Calculated properties

Calculations on Cs2TeCl3I3 (space group R3m) with DFT-LDA yield a computed minimum direct band gap of 1.954 eV.
Calculations on InGaSe3 (space group R32) (on the lattice of InGaS3) with DFT (r2SCAN) yield an average nearest-neighbor distance of 2.482 Å and a mean distance d_avg of the 4 nearest atoms from the Se site of 2.556 Å.
Calculations on a 2D sheet of Sb2 Se3 (-1% equibiaxial in-plane strain) with MS2 yield an electron affinity (EA) of 4.35 eV.
Calculations on Mg2Zn3O5 (space group R-3m) with DFT (r2SCAN) yield an electron effective mass m* of 0.28 mₑ.
In the lab, Cs3AlF6 (Fm-3m) shows a volume of 20.26 Å³/atom (diffraction). Calculations on cubic Cs3AlF6 with DFT (PBEsol) yield a volume of 19.6 Å³ per atom.
Calculations on Ir1 Ni1 Si2 (space group Pmn2_1) with DFT (PBEsol) yield a near-Fermi-level density of states (DOS, window half-width ≈ 0.2 eV) of 0.173 states/eV per atom.
With DFT (PBEsol), we obtain for Mn1 O3 Zn1 (space group R32) (+3% biaxial strain in (0001), no Poisson relaxation) a magnetic moment of 0.00 μB per atom.
Calculations on ordered Zr0.25Ti0.75N (space group R-3m) (biaxial ε_∥ = +1.6%, (0001) plane) with MACE-MPA-0 (machine-learned potential) yield a volume of 10.4 Å³ per atom.
Calculations on C4 Hf3 Nb3 (space group P3m1) (at 12 gigapascals) with DFT (r2SCAN) yield a near-Fermi-level density of states (DOS, window half-width ≈ 0.2 eV) of 0.521 states/eV per atom.
With DFT (PBE), we obtain for ordered MnS0.5Te0.5 (space group P3m1) (at 1.5 gigapascals) a volume of 25.8 Å³ per atom.
With MACE-MPA-0 (machine-learned potential), we obtain for Al1 O7 Si2 Y1 (space group C2) a lowest Γ-point phonon frequency excluding acoustic modes (imaginary reported as negative) of 110.5 cm⁻¹.
Calculations on Mg3CdZn2O6 (space group P3m1) with SevenNet-l3i5 (machine-learned potential) yield a B_0 of 113 GPa.
Calculations on O2 Si1 (space group P6_222) with DFT (PBEsol) yield a total energy with respect to the Imma structure of 0.44 meV per atom.
With DFT (PBE), we obtain for Mn1 Pb4 Re1 Sr2 (space group I-4m2) a volume of 29.4 Å³ per atom.
Calculations on trigonal SrGe2 with DFT (PBE) yield a heat of formation of -0.50 eV/atom.
With DFT (PBE), we obtain for a 2D sheet of S6 Sn2 Ti1 (+1.5% equibiaxial in-plane strain) an average nearest-neighbor distance of 2.529 Å, a thickness d from the bottommost to the topmost atom of 2.937 Å, a smallest first-neighbour distance of titanium of 2.480 Å and a maximum distance from Ti to its first-shell neighbors of 2.503 Å.
Calculations on La1 Na1 O6 Ti2 (space group Amm2) (biaxial ε_∥ = +1.2%, (010) plane) with DFT (PBEsol) yield a maximum distance from Na to its first-shell neighbors of 2.885 Å and an ε_zz (z normal to the (010) plane) of -0.895 %.
As measured, Bi1 Se1 (P-3m1) has a formation enthalpy of -48.1 kJ/mol (298.15 K, direct synthesis calorimetry). With DFT (PBE), we obtain for Bi1 Se1 (space group P6_3/mmc) (remark: doubtful: it includes the strain energy of another functional's geometry) a heat of formation of -0.13 eV/atom.
With DFT-LDA, we obtain for Bi2 Ge1 Sn1 Te5 (space group R3m) a heat of formation of -0.18 eV/atom.
With DFT (PBE), we obtain for Pb1 Si1 (space group Fm-3m) a D_calc of 7.754 g cm⁻³, an average nearest-neighbor distance of 2.932 Å, a unit-cell edge length a of 5.863 Å and a closest interatomic contact involving lead of 2.932 Å.
With SCAN, we obtain for PbBi (space group P4/mmm) a near-Fermi-level density of states (DOS, window half-width ≈ 0.2 eV) of 0.504 states/eV per atom and a mean Fermi velocity ⟨v_F⟩ of 11.39 10⁵ m/s.
Calculations on Br6 K2 Pb1 Sn1 (space group P4/mmm) with PBE+D3 yield an electron effective mass m* of 0.15 mₑ.
Calculations on LiAsO3 (space group R3m) with PBE+D3 (remark: without LO-TO splitting) yield a highest-frequency Γ mode without LO–TO splitting of 807 cm⁻¹.
With MACE-MPA-0 (machine-learned potential), we obtain for Na1 O3 Sb1 (space group P4/mbm) a B_0 of 137 GPa.
With CHGNet 0.3.0 (machine-learned potential), we obtain for Cr2MoO9 (space group P4/mmm) a volume of 13.0 Å³ per atom.
In experiments on Ge3N4 (phase not stated), the static permittivity is 6.5 (film). With DFT (PBEsol), we obtain for beta-Ge3N4 (space group P6_3/m) (biaxial ε_∥ = -1.2%, (0001) plane) a low-frequency dielectric constant of 10.3.
Calculations on Al2 Ga1 P3 (space group C222) (biaxial ε_∥ = -3%, (010) plane) with DFT (PBEsol) yield a volume of 19.7 Å³ per atom.
With SevenNet-l3i5+D3(BJ) (machine-learned potential), we obtain for Br3 Cl3 Cs2 Pb1 Sn1 (space group Pm) (at 1.5 gigapascals) a volume of 34.2 Å³ per atom.
Calculations on Ag2 Al1 O4 Sc1 (space group P-6m2) with DFT (PBE) yield a volume of 12.8 Å³ per atom.
With DFT (PBEsol), we obtain for Au2In3Sn (space group R3m) a volume of 23.7 Å³ per atom.
With RPBE, we obtain for Co1 F4 Li1 (space group P2_1/c) (+1% uniaxial strain parallel to [100]) (remark: not the ground state) a magnetic moment of 0.67 μB per atom.
With PBEsol+U, we obtain for Mn1 O2 (space group P4_2nm) (biaxial ε_∥ = -1.5%, (001) plane) a magnetic moment of 0.00 μB per atom.